DFT results

crystal, space group, case, functional, remark, result, measured
elpasolite CuNaK2F6, -, -, HSE06 hybrid DFT, -, largest local spin magnetic moment μ_spin 1.309 μ_B, -
MnCs2F5, #123, -, r²SCAN+rVV10, -, largest local spin magnetic moment μ_spin 3.407 μ_B, -
MnCr2Se4, P-1, -, PBEsol+SOC, -, largest local spin magnetic moment μ_spin 3.838 μ_B; magnitude of the largest atomic orbital magnetic moment 0.020 μ_B, -
MoNaCs2F6, #225, -, HSE06 hybrid DFT, -, largest local spin magnetic moment μ_spin 2.002 μ_B, -
CdI2-type VI2, #164, -1.5% uniaxial strain along [1-100], DD-RSH-CAM, -, largest local spin magnetic moment μ_spin 2.846 μ_B, -
ScSbNi2O6, #146, -1.5% biaxial strain in the (11-20) plane, r²SCAN+rVV10, not the ground state, largest local spin magnetic moment μ_spin 1.674 μ_B, "ScSbNi2O6 (R3): ordered moment 1.87 μB (for Ni, in a helical model with equal moments, at 1.7 K, by neutron diffraction, on a powder)"
NiSiO3, #148, "-2.25% uniaxial strain along [0001], other dimensions held", PBEsol+U, -, largest local spin magnetic moment μ_spin 1.789 μ_B, -
VTe2, #187, +2% biaxial strain in the (0001) plane, SOGGA, -, largest local spin magnetic moment μ_spin 0.965 μ_B, -
NbGdO4, #13, -, TASK, -, largest local spin magnetic moment μ_spin 6.748 μ_B, -
Cs2MoCl4Br2, I4/mmm, -, HISS, -, largest local spin magnetic moment μ_spin 1.554 μ_B, -
ordered MgScMo0.5W0.5O4, #12, "+1.5% uniaxial strain along [010], other dimensions held", r²SCAN+D3(BJ)-ATM, not the ground state, largest local spin magnetic moment μ_spin 1.619 μ_B, -
KVCl3, P63/mmc, -, mBEEF, not the ground state, largest local spin magnetic moment μ_spin 2.684 μ_B, -
Sc4IrAu, P4/mmm, on the lattice of Ti4IrAu, PBEsol+SOC, "doubtful: a missing or small moment may come from starting with too little spin, or none", largest local spin magnetic moment μ_spin 0.000 μ_B, -
Hf2FeLiO6, #146, -, HSE06 hybrid DFT, -, largest local spin magnetic moment μ_spin 4.193 μ_B, -
V2CuO6, #2, +1% uniaxial strain along [001], HSEsol, -, largest local spin magnetic moment μ_spin 0.740 μ_B, "unstrained V2CuO6 (triclinic, P-1): ordered moment 0.72 μB (for Cu, 0 K, powder neutron diffraction with NMR extrapolation)"
CaMnSi2O6, R-3, -1% uniaxial strain along [11-20], DFT (PBEsol), -, largest local spin magnetic moment μ_spin 4.307 μ_B; total energy per atom referenced to zero strain 0.374 meV per atom; stress along the uniaxial loading direction (positive for tension) -0.952 GPa, -
V2MgBr6, #12, -, HSE06+D3(BJ), not the ground state, largest local spin magnetic moment μ_spin 2.713 μ_B, -
ZnMnSr2O2Te2, #8, -, HLE17, -, largest local spin magnetic moment μ_spin 4.377 μ_B, -
KCoO2, P4/nmm, -, LDA+U, not the ground state, largest local spin magnetic moment μ_spin 2.995 μ_B, -
FeO2, #102, -0.8% uniaxial strain along [100], PBE0, -, largest local spin magnetic moment μ_spin 1.871 μ_B, -
CuAgAsO4, #82, -, r²SCAN-L, -, largest local spin magnetic moment μ_spin 0.599 μ_B, -
MnNa3H6, #148, -2.4% biaxial strain in the (11-20) plane, HSE06 hybrid DFT, -, largest local spin magnetic moment μ_spin 1.723 μ_B; total energy per atom referenced to zero strain 3.091 meV per atom; mean in-plane normal stress in the tension-positive convention -1.728 GPa, -
CrTiSi3C5, P3m1, -, N12, -, largest local spin magnetic moment μ_spin 1.877 μ_B, -
FeVF6, #148, -1% biaxial strain in the (0001) plane, r2SCAN meta-GGA, -, largest local spin magnetic moment μ_spin 4.098 μ_B, -
VLa2CdO6, #148, -, r2SCAN meta-GGA, -, largest local spin magnetic moment μ_spin 0.831 μ_B, -
SnMn2S4, #65, +0.75% shear strain between [010] and [100], r2SCAN meta-GGA, -, largest local spin magnetic moment μ_spin 4.428 μ_B; total energy per atom referenced to zero strain 0.138 meV per atom; stress in shear 0.293 GPa, -
VLa2MgO6, #148, -, MS-PBEl, -, largest local spin magnetic moment μ_spin 0.936 μ_B, -
MnAuCsTe2, #67, on the lattice of CsAuHgTe2, r²SCANh, -, largest local spin magnetic moment μ_spin 4.496 μ_B, -
La2Mn2O3Te2, I4/mmm, -, Hartree-Fock, -, largest local spin magnetic moment μ_spin 4.584 μ_B, -
CrSbF6, #148, +4.5% shear strain between [1-100] and [0001], PBEsol+SOC, -, largest local spin magnetic moment μ_spin 2.807 μ_B; magnitude of the largest atomic orbital magnetic moment 0.047 μ_B, -
CaF2-type CrO2, -, -, LDA+U, -, largest local spin magnetic moment μ_spin 2.335 μ_B, -
FeCN2, #166, -, r²SCAN+rVV10, -, largest local spin magnetic moment μ_spin 3.483 μ_B, -